At the r²SCAN level, AsNa₄Sc (114) [No. 139] shows a surface formation energy of 0.35 J/m^2. At the r²SCAN+rVV10 level, HgMo2Te4 [R-3m] shows a net spin moment of 0.00 μB per atom. According to r²SCAN+U+rVV10, Na2WOF6 [Cm] has a shear modulus G of 11 GPa and an E of 30 GPa. According to r²SCAN, MnS₃Zn₂ [No. 44] has a formation energy per atom of -1.02 eV/atom. According to HSE06, HgMg₂Se₅Zn₂ [No. 119] has a calculated minimum vertical gap between the valence and conduction bands of 1.92 eV. At the PBEsol level, N₄ReTi₆ [No. 139] shows a shear modulus G of 138 GPa and an E of 350 GPa. At the r²SCANh level, Ga3AlGeTe4 [P1] shows an optical dielectric constant of 9.25, a lowest zone-center optical phonon frequency of 70 cm-1 and a highest zone-centre phonon wavenumber with the longitudinal-optical (LO) correction of 360 cm-1. According to r²SCAN+U, CuTiO₃ (copper(II) titanate) [No. 73] has a maximum local magnetic moment of 0.71 μ_B, a saturation magnetic polarisation Js of 0.00 T and an energy change from FM to the most stable non-FM ordering of -6 meV per magnetic atom. According to r²SCAN+U, CaCu2O4 [I41/a] has a net spin moment of 0.00 μB per atom. According to PBEsol, AlSi₅Y₃ (116) [No. 109] has a surface formation energy of 0.85 J/m^2. According to r²SCAN, rocksalt europous oxide has a calculated band gap of 0.00 eV. Experimentally, it has a band gap of 1.1 eV (rocksalt). According to r²SCAN+rVV10, Ga₂InS₃ [No. 58] has a mass per unit volume of 4.26 g cm⁻³, an energy relative to competing phases of 23 meV/atom and a cohesive energy Ec of 3.72 eV/atom. At the r²SCAN+rVV10 level, K2CdGeSe4 [Pca21] shows an average volume per atom of 29.4 Å3/atom. According to HSE06, TeO₂ (tellurium(IV) oxide) [No. 19] (remark: with a line 67% as strong at 419 cm⁻¹) has a wavenumber of the most intense Raman band calculated with HSE06 of 691 cm-1. According to r²SCAN, AlMn₃ [No. 221] has a formation energy per atom of -0.14 eV/atom. At the r²SCAN level, YNbB4 [Pmmm] shows a mass per unit volume of 5.95 g cm⁻³, an energy relative to competing phases of 59 meV/atom, a cohesive energy Ec of 6.62 eV/atom and a density of states at the Fermi level of 0.13 per eV per atom. At the PBE0 level, Cs2MgHfO4 [I-4] shows an optical dielectric constant of 2.91, a lowest zone-center optical phonon frequency of 50 cm-1 and a highest zone-centre phonon wavenumber with the longitudinal-optical (LO) correction of 799 cm-1. According to r²SCAN+U, rutile titanium(IV) oxide has a bulk elastic modulus of 235 GPa. When it is measured, the bulk modulus is 217.1 GPa (rutile, adiabatic). At the r²SCAN+rVV10 level, N₃O₁₀RbTi [No. 14] shows an average volume per atom of 14.3 Å3/atom. At the r²SCAN+U level, GaHfMo₃O₈ [No. 186] shows a calculated minimum vertical gap between the valence and conduction bands of 2.49 eV. According to r²SCAN, LiO₃Ru [No. 161] has a mass per unit volume of 5.39 g cm⁻³, an energy relative to competing phases of 12 meV/atom and a cohesive energy Ec of 4.75 eV/atom. According to G₀W₀@r²SCAN, ScZn₃ [No. 221] has a G0W0 quasiparticle lifetime of electrons 2 eV above the Fermi level of 4.5 fs, a λ_IMFP of electrons at an energy of 2 eV (G0W0) of 2.7 nm, a λ_IMFP of electrons at an energy of 5 eV (G0W0) of 0.6 nm, an inelastic lifetime τ of 2 eV holes in the G0W0 approximation of 3.8 fs and a hole IMFP at 2 eV (G0W0) of 3.7 nm. According to r²SCAN, CrSi₂ (chromium disilicide) [No. 139] has a formation energy per atom of -0.27 eV/atom. In the lab, CrSi2 (P6222) shows a formation enthalpy of -23.1 kcal/mol (298 K). According to r²SCAN, with independent particles, Co₄Ga₅Pt [No. 166] has an imaginary part of the film's refractive index at 193 nm of 2.20, a n_film(193 nm) of 1.99 and a thickness needed to block 193 nm light to OD 3 of 48 nm. According to r²SCAN, Be₄Se₅Zn [No. 119] has a mass per unit volume of 4.52 g cm⁻³, an energy relative to competing phases of 17 meV/atom and a cohesive energy Ec of 3.83 eV/atom. According to r²SCAN with the coupling to phonons, ScWC2 [R-3m] has an electronic heat capacity coefficient γel (r2SCAN functional) of 9.89 mJ/(mol K²). At the r²SCAN+U level, IrO₁₆V₇ [No. 65] shows a calculated band gap of 0.00 eV. At the OFR2 level, CrV [No. 227] shows a mass per unit volume of 7.11 g cm⁻³ and a density of states at the Fermi level of 0.98 per eV per atom. According to HSE06 with spin-orbit coupling where it matters, at 300 K, Ba2GeSb4S10 [P42/mbc] has an n-type DOS effective mass md* at the HSE06 level of 0.43 m0. At the r²SCAN+rVV10 level, Tl2HgS2 [P-1] shows a formation energy per atom of -0.31 eV/atom. At the PBEsol level, GaNTi₂ MAX phase (101̄2) shows a surface formation energy of 2.26 J/m^2. At the r²SCAN+rVV10 level, Ta3Rh4In2Sb3 [P-43m] shows a mass per unit volume of 10.93 g cm⁻³ and a cohesive energy Ec of 5.65 eV/atom.